Computed values

r2SCAN meta-GGA run on FeB [Cmcm] finished: compression modulus = 256 GPa; vs expt.: FeB (Pnma): bulk modulus 248 GPa (powder, X-ray diffraction in a diamond anvil cell to 24 GPa)
r2SCAN+rVV10 run on epsilon-InSe [P-6m2] finished: compression modulus = 28 GPa; vs expt.: InSe (3-layer polytype, R3m): bulk modulus 24 GPa (single crystal, single-crystal X-ray diffraction under pressure)